DFT results

At the HSEsol level, tetradymite-type Bi2SeTe2 shows a calculated E_gap of 0.58 eV. As measured, it has a band gap of 0.3 eV.
At the DFT-PBEsol level, SrFe2As2 (I4/mmm) shows a calculated E_gap of 0.00 eV.
According to HSE06@PBE, the (010) surface of Al2As5GaIn2 (No. 8) (4.1 Å thick film) has a calculated E_gap of 2.34 eV.
At the revPBE+SOC level, CdHf2 (No. 139) shows a calculated E_gap of 0.00 eV.
At the GW (G₀W₀@PBEsol) level, Li2TaNbO6 (R3) shows a calculated E_gap of 5.18 eV.
At the B3LYP level, CdMg5S6 (No. 157) shows a calculated E_gap of 4.51 eV.
According to HSE06@PBE, the (110) surface of Cl6CsKSn (No. 216) (7.4 Å thick film) has a calculated E_gap of 4.07 eV.
According to DFT-PBE, LuNbO4 (No. 13) has a calculated E_gap of 3.36 eV.
According to HSE06@PBE, a freestanding sheet of Bi2Te3 (No. 166) (1L nanosheet) has a calculated E_gap of 1.51 eV. Measurements on Bi2Te3 (rhombohedral tetradymite, R-3m) find a band gap of 0.14 eV (film, 10 layers, 300 K, ARPES).
At the DFT-HSE06 level, MgO3Zn2 (No. 8) shows a calculated E_gap of 3.08 eV. Experiment gives MgO3Zn2 (alloy, P63mc) a band gap of 3.99 eV (film, optical transmission).
According to HSE06@PBE, GaAlO3 (R-3) has a calculated E_gap of 5.47 eV. Experimentally, GaAlO3 (alloy, R-3c) has a band gap of 6.45 eV (film, XPS energy-loss onset).
According to DFT-r2SCAN, the (010) surface of AlGaInP3 (No. 8) (7.9 Å thick film) has a calculated E_gap of 1.70 eV.
At the PBE0@PBE level, the (100) surface of ordered ZnS0.8Se0.2 (No. 44) (3.8 Å thick film) shows a calculated E_gap of 4.63 eV.
According to HSE06@PBE, ordered Mg0.5Zn0.5O (No. 156) has a calculated E_gap of 3.58 eV. When Mg0.5Zn0.5O (alloy, P63mc) is measured, the band gap is 4.5 eV (film).
At the DFT-PBEsol level, a sheet of InGaSeTe shows a calculated E_gap of 0.46 eV.
According to HSE06@PBE, the (10-11) surface of hexagonal diamond Si (P63/mmc) (10.3 Å film, hydrogen-capped) has a calculated E_gap of 1.52 eV. In experiments on bulk Si (4-layer polytype, P63/mmc), the band gap is 1.2 eV (optical transmission).